DFT results

MgHgZnTe3 (P3m1) by DFT (PBEsol) => lowest zone-center optical phonon frequency (negative if imaginary) 20.35 1/cm
GeCSi6 (R3), As substituting for Ge, 1 in 4 by DFT (PBEsol) (remark: doubtful: it includes the strain energy of another functional's geometry) => substitution energy E_sub 0.45 eV
BC8 Si, (001) surface plane, 10.0 Å film with H-terminated surfaces by r2SCAN meta-GGA => electron affinity (EA) 3.79 eV
BaSeS (Cc), (010) surface, 9.6 Å film by DFT (PBEsol) => ⟨dNN⟩ 2.527 Å, slab thickness between the outermost nuclei 7.739 Å, shortest interatomic distance d_min 2.230 Å
FeB-type TiSi (Pnma, #62), (010) surface plane, d_slab = 9.1 Å by r2SCAN meta-GGA => surface energy σ 2.00 J/m2
Li4S3O (P3m1) by DFT (PBE) => formation energy from the elements -1.02 eV atom⁻¹
TiRuSi (Pnma, #62), (001) surface plane, d_slab = 3.6 Å by r2SCAN meta-GGA (remark: doubtful: it includes the strain energy of another functional's geometry) => surface energy σ 2.45 J/m2
Pb6S5Se (P2/m), (110) surface, 3.7 Å film by DFT (PBE) => electron affinity (EA) 3.65 eV
InGa3Al2N6 (Cm, #8), Mn substitutional on Al (site 1 of 2), 25% Mn doping by optB88-vdW => total magnetic moment per cell 4 Bohr magnetons, maximum local spin moment 3.588 Bohr magnetons
ZnSiN2 (P3m1, #156), neutral vacant N site (next to 1 Si), (0001) biaxial strain ε = -0.75% (indexed on the ordered crystal's axes), 36 atoms per cell by DFT (PBEsol) => max. displacement of host atoms 0.270 Å
Be3CdS3Se (R3m, #160), (11-20) surface plane, d_slab = 5.4 Å by DFT (PBEsol) => surface energy σ 0.38 J/m2
NaPd3 (I4/mmm) by DFT (PBE) (remark: doubtful) => density of electronic states g(E) within roughly 0.4 eV on either side of the Fermi level 0.902 states/eV per atom
Ag3Ir (Pm-3m, #221) by DFT-LDA (remark: doubtful: it includes the strain energy of another functional's geometry) => mixing enthalpy (reference states: Ir and Ag, both in space group Fm-3m) 411.1 meV atom⁻¹
CeNiAs (P63/mmc, #194), (11-20) surface plane, d_slab = 6.1 Å by DFT (PBEsol) => net spin moment 0.22 μ_B/atom
Al3PAsSb (P3m1, #156), Si substitutional on Al (next to 3 As and 1 Sb), 8.33% Si doping by PBEsol+D3(BJ) (remark: doubtful) => total magnetic moment per cell 0.444 Bohr magnetons, maximum local spin moment 0.069 Bohr magnetons
Hf2Ti2CN (Cmmm) by DFT (PBE) => lattice constant a 7.046 Å, cell parameter along the b axis 7.643 Å, unit-cell parameter c 3.204 Å, ρ 9.213 g cm⁻³, ⟨dNN⟩ 2.161 Å, shortest interatomic distance d_min 2.124 Å
chalcopyrite AgGaS2 (I-42d, #122), neutral vacant Ag site, vs. pure elements, 32 atoms/cell by DFT (PBE) (remark: doubtful) => formation enthalpy 1.02 eV
MnCoPd2 (Pmmm, #47), (110) surface plane, d_slab = 4.4 Å by r2SCAN meta-GGA => work function φ 4.73 eV
ordered Ga0.25Al0.75Sb (R3m, #160), Zn substitutional on Al (site 1 of 3), 16.7% Zn doping by DFT (PBEsol) => lattice constant a 4.335 Å, unit-cell parameter c 42.61 Å, average of the 4 shortest interatomic distances from the doping site 2.630 Å, ΔV_atom/V_atom -0.906 %
TaNbO5 (Pm, #6), neutral Nb-on-Ta antisite defect, 28-atom simulation cell by HSE06 hybrid DFT => calculated largest energy gap near the Fermi level 3.232 eV, calculated HOMO-LUMO gap 3.232 eV
CuP2 (P21/c, #14), (001) surface plane, d_slab = 13.9 Å by DFT (PBEsol) => ionisation energy 5.31 eV
KLuS2 (C2/m, #12), Bi substitutional on S, -1.5% biaxial strain in the (10-10) plane, 1/18 doping by r²SCAN0 => calculated HOMO-LUMO gap 1.625 eV, total magnetic moment per cell 1 Bohr magnetons, maximum local spin moment 0.331 Bohr magnetons
ordered Ge0.75Si0.25 (P3m1, #156), (11-20) surface plane, 5.9 Å film with H-terminated surfaces by DFT (PBE) (remark: doubtful: it includes the strain energy of another functional's geometry) => surface energy referenced to the bulk and molecular H2 0.292 J/m2
enargite Cu3AsS4 by HSE06 hybrid DFT => calculated largest energy gap near the Fermi level 1.201 eV, calculated HOMO-LUMO gap 0.712 eV; vs experiment: band gap 1.24 eV